Simulation summary

## RuCuO3 (R-3), keeping the FeCuO3 lattice
PBEsol+DMFT results
largest persistent d-electron local moment in the paramagnet: 0.559 μ_B
maximum short-time (τ = 0) d-shell moment: 1.638 μ_B
mass enhancement m*/m: 2.034

## C14 Laves phase TiCr2, external pressure of 6 GPa
r2SCAN results
volume change: -2.649 %

## Pb5MgSe3Te3 (P3m1)
r2SCAN results
harmonic mean of the directional hole effective masses: 0.172 m0

## ordered Mo0.25W0.75S2 (Imm2), uniaxial ε_[100] = -1.5%, ε_⊥ = 0
r²SCAN+D3(BJ) results
remark: doubtful
electron effective mass m*: 0.56 m0

## ordered Ba0.5Sr0.5CuSF (P4mm)
HSE06 results
formation energy: -2.24 eV atom⁻¹

## γ-MoNi3, (010) in-plane biaxial strain of -1.2%
EAM (force field) results
remark: doubtful: it relaxed to a cell whose proportions differ from the given one's by over 8%
average volume per atom: 11.8 Å³ per atom
experiment: unstrained MoNi3 (Pmmn): volume 11.90 Å³/atom (diffraction)

## HfTe2 (P6_3mc)
rev-vdW-DF2 results
average volume per atom: 30.4 Å³ per atom

## CoCu (Pm-3m)
PBEsol results
formation energy: 0.27 eV atom⁻¹

## La4GeP2Se (Cmmm)
SG4 results
calculated E_g: 0.00 eV

## Pb4SSe3 (R-3m)
r2SCAN results
polycrystalline shear modulus in the Voigt-Reuss-Hill approximation: 30.08 GPa
VRH Young's modulus: 75.93 GPa
elastic stiffness constant C11: 91.27 GPa
elastic stiffness constant C12: 27.93 GPa
elastic stiffness constant C13: 40.67 GPa

## HfWO5 (Pm), +2% biaxial strain in the (001) plane, other dimensions held
PBEsol results
remark: doubtful
electron effective mass m*: 0.97 m0

## LiHTe (Pmc2_1), (100) in-plane biaxial strain of +1.5%
rev-vdW-DF2 results
calculated minimum direct band gap: 1.880 eV